Formula & Space group & Case & Functional & Calculated E$_{g}$ (direct) [eV] & expt. \\
\hline
α-MnMoO$_{4}$ & - & - & B3LYP & 3.94 & - \\
wurtzite BeO & - & at the r2SCAN geometry & HSE06 & 9.58 & band gap = 10.6 eV (wurtzite) \\
orthorhombic ZnSiN$_{2}$ & - & at the r2SCAN geometry & DD-r²SCANH with spin-orbit coupling & 5.88 & - \\
Cs3Sb2Br9 & P-3m1 & - & r²SCAN0 & 3.29 & optical gap = 2.3 eV (powder) \\